| Formula | Space group | System | Theory | Volume per atom [Å^3/atom] | measured |
|---|---|---|---|---|---|
| ordered Ge0.75Si0.25O2 | Cc | - | DFT-LDA | 8.7 | - |
| SnSi3 | R3m | -1.5% uniaxial strain along [0001] | GGA-PBEsol | 23.1 | - |
| BiGaSe2Te | P3m1 | at 1 GPa | DFT-LDA | 24.7 | - |
| SrBaTi2O6 | P4/mmm | -2% (001) biaxial strain | rigid-ion Morse (force field) | 12.2 | - |
| RbCl | P6_3/mmc | - | MACE-MPA-0+D3(BJ) (machine-learned potential) | 44.4 | RbCl (Fm-3m): volume = 35.63 Å³/atom (diffraction) |
| ZnSiO3 | R32 | -1% (0001) biaxial strain | GGA-PBEsol | 8.8 | unstrained ZnSiO3 (C2/c): volume = 11.05 Å³/atom (diffraction) |
| HfMoN2 | P-6m2 | -3% uniaxial strain along [1-100] | MACE-MPA-0 (machine-learned potential) | 10.9 | - |
| Ta2VN3 | P-6 | - | GGA-PBEsol | 10.5 | - |
| Pt3IrSi4 | Pm | - | PET-OMat-S (machine-learned potential) | 15.1 | - |
| PbSiGe2 | Pmm2 | +1.6% uniaxial strain parallel to [100] | GGA-PBEsol | 26.2 | - |
| Na2NiO2 | I4/mmm | - | AM05 | 19.0 | Na2NiO2 (Cmc21): volume = 11.84 Å³/atom (diffraction) |
| Mg2HgSn2S5 | I4/mmm | - | GGA-PBE | 21.7 | - |
| WPI | P-6m2 | - | optB88-vdW | 21.7 | - |
| Fe3NiB4 | Cm | -1% uniaxial strain along [100] | GGA-PBE | 7.9 | - |
| ordered Sc0.8Al0.2N | R-3m | - | MACE-MPA-0+D3(BJ) (machine-learned potential) | 10.6 | - |
| matlockite-type SrFCl | P4/nmm | - | PBE+D3(BJ) | 20.1 | volume = 19.74 Å³/atom (diffraction) |
| MnRh | Pm-3m | - | LAK | 14.7 | volume = 14.10 Å³/atom (diffraction) |
| AlGa2P3 | I-4m2 | +2% biaxial strain in the (001) plane | GFN1-xTB (tight binding) | 22.5 | - |
| TiNbN2 | I41/amd | - | r²SCAN | 10.2 | - |
| YAlO3 | Pnma | - | MACE-MPA-0+D3(BJ) (machine-learned potential) | 10.3 | YAlO3 (P63/mmc): volume = 12.34 Å³/atom (diffraction) |
| Ga4PN3 | P-43m | - | GGA-PBEsol | 13.3 | - |
| RbTiSSe | Pmm2 | - | DFT-LDA | 29.6 | - |
| LuIn3 | Pm-3m | - | r²SCAN | 23.8 | volume = 23.59 Å³/atom (diffraction) |
| hexagonal FeSe | - | +1.5% (0001) biaxial strain | PET-OMat-S (machine-learned potential) | 17.0 | unstrained FeSe (P63/mmc): volume = 17.02 Å³/atom (diffraction) |